## MnP-type platinum monosilicide, +2% biaxial strain parallel to (001)
DFT (PBEsol) results
density of states within about 0.2 eV of the Fermi level: 0.241 states/eV per atom

## Au2NiAg [F-43m], cell parameters taken from Cu2NiAg
r2SCAN meta-GGA results
density of states within about 0.2 eV of the Fermi level: 0.340 states/eV per atom
mean Fermi velocity: 8.266 10⁵ m/s
largest spin moment on one atom: 0.000 μB

## TaN (tantalum(III) nitride) [P6_3mc]
r2SCAN meta-GGA results
lowest optical phonon at the zone centre (negative if imaginary): 87.36 cm⁻¹

## CaMnBi2 [P4/nmm], +3.6% biaxial strain in the (100) plane
DFT (PBEsol) results
remark: doubtful
energy relative to the unstrained cell: 11.46 meV/atom

## TaNbMo2 [Pmmm], +3% shear strain between [010] and [001]
DFT (PBE) results
density of states within about 0.2 eV of the Fermi level: 0.641 states/eV per atom
mean Fermi velocity: 6.875 10⁵ m/s
energy relative to the unstrained cell: 4.847 meV/atom
shear stress: 3.145 GPa

## tetragonal Zr2Fe
MS2 results
density of states within about 0.2 eV of the Fermi level: 0.811 states/eV per atom

## Hf3N2O3 [Cmcm], at 2 GPa
DFT (PBE) results
hole mass (harmonic mean over directions): 0.959 m_e

## Sn2Si4CGe5 [P1]
GFN1-xTB (tight binding) results
volume: 22.0 Å³ per atom

## IrPt3Si4 [Pm]
TPSS results
density of states within about 0.2 eV of the Fermi level: 0.241 states/eV per atom

## TiVO4 [Cmmm], [001] axis strained by +4.5%, remaining dimensions unchanged
DFT (PBE) results
net moment: 0.17 μB per atom

## CaSi2 (calcium disilicide) [Fm-3m]
DFT (PBEsol) results
volume: 23.1 Å³ per atom
experiment: CaSi2 (P-3m1): volume 22.25 Å³/atom (diffraction)

## ZrGeSiO6 [P2]
r2SCAN meta-GGA results
volume: 18.2 Å³ per atom